Computed values

When the (010) surface of Li3Tl2Br5 (C2/m) (6.3 Å film) is calculated with GAM, the electron affinity (EA) is 2.83 eV.
We ran r²SCAN+rVV10 on the (11-20) surface of ScSe (P-6m2) (9.0 Å film) and found that its electronic density of states near the Fermi level (within about 0.2 eV) is 0.445 states/eV per atom.
We ran SOGGA on rhombohedral dibarium nitride (Ba2N) (R-3m, #166) and found that its electronic density of states near the Fermi level (within about 0.2 eV) is 0.672 states/eV per atom and its mean Fermi velocity ⟨v_F⟩ is 2.812 10⁵ m/s.
When orthorhombic CoPd5HfGe4 (Amm2, #38) is calculated with DFT-HSE06, the electronic density of states near the Fermi level (within about 0.4 eV) is 0.315 states/eV per atom.
When Y2AuCu4Ga3 (P-4m2) is calculated with DFT-PBEsol, the electronic density of states near the Fermi level (within about 0.4 eV) is 0.532 states/eV per atom.
We ran OFR2 on N substituting for C (site 1 of 2) in Ti4C3Bi (P63/mmc) (16.7% N) and found that its electronic density of states near the Fermi level (within about 0.4 eV) is 0.521 states/eV per atom.
We ran DFT-r2SCAN on neutral V_{Ge} (next to 4 Ge, 5 Pd and 1 Zr) in monoclinic ZrPd3Ge3Si (Pm, #6) (32-atom cell) and found that its electronic density of states near the Fermi level (within about 0.4 eV) is 0.483 states/eV per atom.
We ran DFT-PBEsol on tetragonal SrHN(110) surface (I4mm, #107) (10.6 Å film) (remark: doubtful: the cell isn't fully relaxed) and found that its computed direct gap E_g,dir is 1.103 eV.
When monoclinic Nb3Mn2Co7 (C2/m, #12) is calculated with DFT-r2SCAN, the length of lattice vector a is 8.343 angstrom, the unit-cell edge length b is 4.817 angstrom and the unit-cell parameter c is 8.256 angstrom.
When orthorhombic Hf6CuZn5(001) surface (Immm, #71) (6.9 Å film) is calculated with DFT-HSE06, the computed energy band gap is 0.00 eV.
We ran PBEsol+U on CsCl-type TmAu (Pm-3m, #221) and found that its computed energy band gap is 0.00 eV.
When Y4Sc3 (I4/mmm) is calculated with DFT-PBEsol, the compression modulus is 46 GPa.
When the (110) surface of HfTiPdCu (P4mm) (6.8 Å film) is calculated with DFT-PBEsol, the γ_surf is 1.89 J/m².
Measurements on Rb2Te (phase not stated) find an ionisation energy of 3.7 eV (photoemission threshold). We ran WC on alpha-dirubidium telluride(001) surface (Pnma, #62) (10.9 Å film) and found that its E_vac − E_VBM is 2.82 eV.
We ran PET-OMat-S (machine-learned potential) on monoclinic ordered SrS0.25Se0.75(010) surface (P2/c, #13) (8.7 Å film) and found that its γ_surf is 0.67 J/m².
When tetragonal CrAl8(001) surface (I4/mmm, #139) (5.9 Å film) is calculated with DFT-HSE06, the magnetic moment is 0.47 Bohr magnetons per atom.
We ran WC on the (010) surface of Pt3Ni4 (Immm) (5.4 Å film) and found that its WF is 4.83 eV.
We ran DFT-HSE06 on neutral V_{Ag} in monoclinic AgAu3Sn (C2/c, #15) (30-atom cell) and found that its electronic density of states near the Fermi level (within about 0.4 eV) is 0.252 states/eV per atom.
We ran DFT-PBEsol on tetragonal TiNi4(110) surface (I4/m, #87) (15.9 Å film) and found that its WF is 4.56 eV.
We ran DFT-HSE06 on a (110) film of RuCo2Al (about 8 Å thick, with Ga for the outermost Al) and found that its computed energy band gap is 0.00 eV.
Experiment gives undoped AgNCO (Cmcm) an optical gap of 4.0 eV (optical). We ran HSE06+D3(BJ) on Zn_{Ag} in orthorhombic AgNCO (Cmcm, #63) (25% Zn) and found that its computed maximum bandgap in the neighbourhood of the Fermi energy is 2.143 eV and its computed energy gap between occupied and unoccupied states is 0.000 eV.
We ran rVV10 on neutral V_{S} (next to 2 Hf and 1 Zr) in triclinic Hf2Zr2SnS10 (P-1, #2) (30-atom cell, from the pure elements) (remark: doubtful) and found that its energy of formation is 2.93 eV.
When cubic MgPtAgGa (F-43m, #216) is calculated with DFT-r2SCAN (remark: doubtful), the electronic density of states near the Fermi level (within about 0.4 eV) is 0.307 states/eV per atom.
When orthorhombic RbTlAu2I4(010) surface (I222, #23) (4.3 Å film) is calculated with DFT-HSE06, the electron affinity (EA) is 2.52 eV.